Within GGA-PBE, TiV2W3N6 in Imm2 (+1.5% uniaxial strain along [001]) is found to have a mean atomic volume of 9.8 Å³ per atom.
YAg$_3$Si$_2$ in P6/mmm, No. 191 was studied in MACE-MPA-0 (machine-learned potential), where its mean atomic volume equals 19.1 Å³ per atom.
HgZnSiSe$_4$ in I$\bar{4}$, No. 82 was studied in GGA-PBE, where its mean atomic volume equals 26.9 Å³ per atom.
Within GGA-PBEsol, Zn2Sn2GeO8 in C2/m is found to have a mean atomic volume of 12.5 Å³ per atom.
L12 MgAg$_3$ was studied in TPSS, where its mean atomic volume equals 17.4 Å³ per atom. Experimentally, it has a volume of 17.34 Å³/atom (diffraction).
Within PET-MAD-S 1.6 (machine-learned potential), Rb$_2$SnI$_6$ in Fm$\bar{3}$m, No. 225 (-1.2% (001) biaxial strain) is found to have a mean atomic volume of 43.0 Å³ per atom. When unstrained Rb2SnI6 (Fm-3m) is measured, the volume is 43.36 Å³/atom (diffraction).
Within WC, CaZn$_3$O$_4$ in Amm2, No. 38 is found to have a mean atomic volume of 13.4 Å³ per atom.
Mg$_2$Ni$_3$P in R$\bar{3}$m, No. 166 was studied in GGA-PBE, where its mean atomic volume equals 13.0 Å³ per atom.
Within r2SCAN meta-GGA, Ti$_3$C$_2$Si MAX phase (uniaxial [1$\bar{1}$00] strain of +1%) is found to have a mean atomic volume of 12.1 Å³ per atom. In experiments on unstrained Ti3C2Si (P63/mmc), the volume is 11.89 Å³/atom (diffraction).
Ta$_3$NbO$_{10}$ in Pm, No. 6 (+2% (001) biaxial strain) was studied in GGA-PBEsol, where its mean atomic volume equals 14.1 Å³ per atom.
Ti$_2$HfCN$_2$ in P3m1, No. 156 (-4.5% (11$\bar{2}$0) biaxial strain) was studied in PET-OMAD-S (machine-learned potential), where its mean atomic volume equals 9.6 Å³ per atom.
Na$_2$PbClF$_6$ in Fm$\bar{3}$m, No. 225 was studied in r2SCAN meta-GGA, where its mean atomic volume equals 20.9 Å³ per atom.
Within GFN1-xTB (tight binding), GeC in P6$_3$/mmc, No. 194 (remark: doubtful: it relaxed to a cell whose proportions differ from the given one's by over 8%) is found to have a mean atomic volume of 19.2 Å³ per atom.
Within GGA-PBEsol, HfMoN$_2$ in P4/mmm, No. 123 is found to have a mean atomic volume of 10.6 Å³ per atom.
Within MACE-MPA-0+D3(BJ) (machine-learned potential), LaAlO$_3$ in Imma, No. 74 (+1.2% (001) biaxial strain) is found to have a mean atomic volume of 11.1 Å³ per atom. Experiment gives unstrained LaAlO3 (Pm-3m) a volume of 11.11 Å³/atom (diffraction).
Within GGA-PBEsol, GeSi$_{11}$ in Pmm2, No. 25 (uniaxial [010] strain of +1%) is found to have a mean atomic volume of 20.5 Å³ per atom.